Computed values

B2 NiMn by r²SCAN (remark: doubtful) => mean Fermi velocity ⟨vF⟩ 4.161 10⁵ m/s
cubic TiTaRu2 (Fm-3m, No. 225) by r²SCAN => mean Fermi velocity ⟨vF⟩ 3.561 10⁵ m/s, Voigt–Reuss–Hill shear modulus 83.28 GPa, Young's modulus (Voigt–Reuss–Hill average) 224.9 GPa, elastic tensor component C11 344.3 GPa, elastic tensor component C12 203.9 GPa, elastic tensor component C44 93.39 GPa
LiErSe2 (R-3m), +2.4% biaxial strain in the (0001) plane, other dimensions held by GGA-PBE => mean Fermi velocity ⟨vF⟩ 0.883 10⁵ m/s, largest single-site spin moment (m_max) 2.704 Bohr magnetons, E_strain 7.677 meV atom⁻¹, mean in-plane stress σ∥ (positive = tensile) 2.257 GPa
tetragonal TaNbRu2 (P4/mmm, No. 123), +3% biaxial strain in the (100) plane by LDA (remark: doubtful) => mean Fermi velocity ⟨vF⟩ 3.668 10⁵ m/s
L12 Au3Cu by GGA-PBEsol => mean Fermi velocity ⟨vF⟩ 8.847 10⁵ m/s
fcc Au by WC+SOC => mean Fermi velocity ⟨vF⟩ 12.79 10⁵ m/s
orthorhombic WCoPtNi (Pmmm, No. 47) by optB88-vdW (remark: doubtful) => mean Fermi velocity ⟨vF⟩ 2.242 10⁵ m/s
LiCdAuSn (F-43m), on the lattice of LiInAuSn by r2SCAN+D3(BJ) (remark: doubtful) => mean Fermi velocity ⟨vF⟩ 10.53 10⁵ m/s
cubic EuTe (Fm-3m, No. 225) by GGA-PBE => mean Fermi velocity ⟨vF⟩ 1.660 10⁵ m/s, largest single-site spin moment (m_max) 6.794 Bohr magnetons [experimental value: ordered moment = 6.94 μB (NaCl type, for Eu, extrapolated to 0 K)]
tetragonal SnZnS2 (P4/mmm, No. 123) by GGA-PBEsol => mean Fermi velocity ⟨vF⟩ 6.565 10⁵ m/s
cubic Ti2CrPt (Fm-3m, No. 225) by GGA-PBEsol => mean Fermi velocity ⟨vF⟩ 2.992 10⁵ m/s, Voigt–Reuss–Hill shear modulus 77.22 GPa, Young's modulus (Voigt–Reuss–Hill average) 205.9 GPa, elastic tensor component C11 355.9 GPa, elastic tensor component C12 130.8 GPa, elastic tensor component C44 59.75 GPa
hexagonal close-packed Ir, +3% biaxial strain in the (11-20) plane, other dimensions held by WC (remark: doubtful) => mean Fermi velocity ⟨vF⟩ 4.850 10⁵ m/s
tetragonal Ga2Cu (P4/mmm, No. 123) by GGA-PBE (remark: doubtful) => mean Fermi velocity ⟨vF⟩ 10.68 10⁵ m/s
WC-type VN, +1% uniaxial strain along [1-100] by LDA => mean Fermi velocity ⟨vF⟩ 2.522 10⁵ m/s, E_strain 1.584 meV atom⁻¹, stress along the uniaxial loading direction (positive for tension) 6.029 GPa
hexagonal MnTe (P6_3/mmc, No. 194) by LDA => mean Fermi velocity ⟨vF⟩ 3.288 10⁵ m/s, largest single-site spin moment (m_max) 4.172 Bohr magnetons [experimental value: ordered moment = 4.62 μB (single crystal, for Mn, 2 K, single-crystal neutron diffraction)]
CuBiTe2 (P3m1) by LDA (remark: doubtful) => mean Fermi velocity ⟨vF⟩ 4.033 10⁵ m/s
GdAu2 (P6/mmm), at 3 GPa by rSCAN (remark: doubtful) => mean Fermi velocity ⟨vF⟩ 5.374 10⁵ m/s
rhombohedral Sb (R-3m), at 4.5 GPa by PBE+D3(BJ) => mean Fermi velocity ⟨vF⟩ 6.961 10⁵ m/s
AuGaTe2 (R3m), on the lattice of AuInTe2 by GGA-PBE => mean Fermi velocity ⟨vF⟩ 3.514 10⁵ m/s
TlSe (P63/mmc), started as NiAs type by LDA (remark: doubtful) => mean Fermi velocity ⟨vF⟩ 7.886 10⁵ m/s
hexagonal ZrN (P6_3/mmc, No. 194), +1.5% biaxial strain in the (0001) plane by r²SCAN (remark: doubtful) => mean Fermi velocity ⟨vF⟩ 4.679 10⁵ m/s
tetragonal TiCo2Al (P4/mmm, No. 123), +1% biaxial strain in the (001) plane by GGA-PBE => mean Fermi velocity ⟨vF⟩ 2.719 10⁵ m/s, largest single-site spin moment (m_max) 0.611 Bohr magnetons, E_strain 2.306 meV atom⁻¹, mean in-plane stress σ∥ (positive = tensile) 2.425 GPa [experimental value: unstrained TiCo2Al (Fm-3m): ordered moment = 0.35 μB (for Co)]
Cu3Au-type Pt3Zn, on the lattice of Pt3Ag by SCAN (remark: doubtful) => mean Fermi velocity ⟨vF⟩ 4.570 10⁵ m/s
tetragonal ZnInAl (P4mm, No. 99) by LDA (remark: doubtful) => mean Fermi velocity ⟨vF⟩ 9.820 10⁵ m/s
AuCu3-type YSn3 (Pm-3m, No. 221), -2.4% uniaxial strain along [111] by GGA-PBEsol => mean Fermi velocity ⟨vF⟩ 7.050 10⁵ m/s, E_strain 3.699 meV atom⁻¹, stress along the uniaxial loading direction (positive for tension) -1.966 GPa
CoCu3 (Pmm2) by RPBE (remark: doubtful) => mean Fermi velocity ⟨vF⟩ 2.864 10⁵ m/s
L12 Pd3Au, +1% biaxial strain in the (110) plane by GGA-PBE (remark: doubtful) => mean Fermi velocity ⟨vF⟩ 2.449 10⁵ m/s
hexagonal CuNi (P-6m2, No. 187), at 5 GPa by LDA (VWN) => mean Fermi velocity ⟨vF⟩ 3.389 10⁵ m/s
rhombohedral AgIn (R-3m, No. 166), +2% biaxial strain in the (0001) plane by GGA-PBEsol (remark: doubtful) => mean Fermi velocity ⟨vF⟩ 11.70 10⁵ m/s, E_strain 5.032 meV atom⁻¹
tetragonal ZnSiSb2 (P4/mmm, No. 123), on the lattice of ZnSiBi2 by vdW-DF (remark: doubtful) => mean Fermi velocity ⟨vF⟩ 8.592 10⁵ m/s
hexagonal GeC (P-6m2, No. 187) by r2SCAN+rVV10 => mean Fermi velocity ⟨vF⟩ 10.42 10⁵ m/s
tetragonal Hg3Zn (I4/mmm, No. 139) by GGA-PBEsol (remark: doubtful) => mean Fermi velocity ⟨vF⟩ 12.11 10⁵ m/s